## wurtzite CdTe, (10-10) face, 11.9 Å film
HSE06@PBE results
calculated Eg (direct): 1.952 eV
measured: CdTe (P63mc): band gap = 1.47 eV (film, UV-Vis absorption)

## tetragonal ZrO2
PW91 results
calculated Eg (direct): 4.084 eV
measured: ZrO2 (tetragonal, P42/nmc): smallest direct gap = 5.87 eV (film, nanostructure, 5 nm layers in Al2O3 nanolaminate, Al2O3 absorption subtracted, optical transmission and reflection)

## Al3P2As (Imm2)
GGA-PBE results
calculated Eg (direct): 1.605 eV

## NaI (Fm-3m)
HSE06 hybrid DFT results
calculated Eg (direct): 4.710 eV
measured: band gap = 5.9 eV (at an uncertain temperature)

## MoSSe (P-3m1), sheet, 1 layer
revPBE results
calculated Eg (direct): 1.695 eV

## Mg3ZnO4 (R-3m), (11-20) surface, 4.5 Å film
GGA-PBE results
calculated Eg (direct): 0.609 eV

## diamond-cubic Ge (Fd-3m)
HSEsol results
calculated Eg (direct): 0.257 eV

## Rb2SnF6 (P-3m1), (10-10) face, 5.4 Å film
HSE06@PBE results
calculated Eg (direct): 7.608 eV